When lanthanum yttrium oxide [P3m1] ((0001) biaxial strain, ε = -3.6%) is calculated with PBEsol, the volume is 14.2 Å³/atom.

We ran GFN1-xTB (tight binding) on Ti2SSe3 [P3m1] (remark: doubtful: it relaxed to a cell whose proportions differ from the given one's by over 8%) and found that its volume is 18.7 Å³/atom.

When Na4ZrCO6 [C2] ((010) biaxial strain, ε = +3%) is calculated with LDA, the volume is 13.5 Å³/atom.

We ran PBEsol on NaCuSc2Te4 [P4/mmm] and found that its volume is 24.7 Å³/atom.

We ran PBEsol on HgMgS2 [P6_3mc] and found that its volume is 24.0 Å³/atom.

When TaW7 [P2/m] is calculated with EAM (force field), the volume is 16.1 Å³/atom.

We ran PBEsol on WNi4 [I4/m] and found that its volume is 11.3 Å³/atom. As measured, WNi4 (I4/m) has a volume of 11.67 Å³/atom (diffraction).

We ran PBE on lutetium niobate [P2_1] and found that its volume is 11.8 Å³/atom.

When Na2FeO3 [Cmc21] is calculated with PET-OMat-S (machine-learned potential), the volume is 14.7 Å³/atom.

When TiZr3O8 [I4/mmm] (under 2 GPa pressure) is calculated with r2SCAN, the volume is 10.5 Å³/atom.

We ran PBEsol on Bi2FeAlO6 [C2/m] (at 8 GPa) and found that its volume is 10.5 Å³/atom.

We ran PET-OMat-S (machine-learned potential) on Mo5B6 [Cmmm] and found that its volume is 9.9 Å³/atom.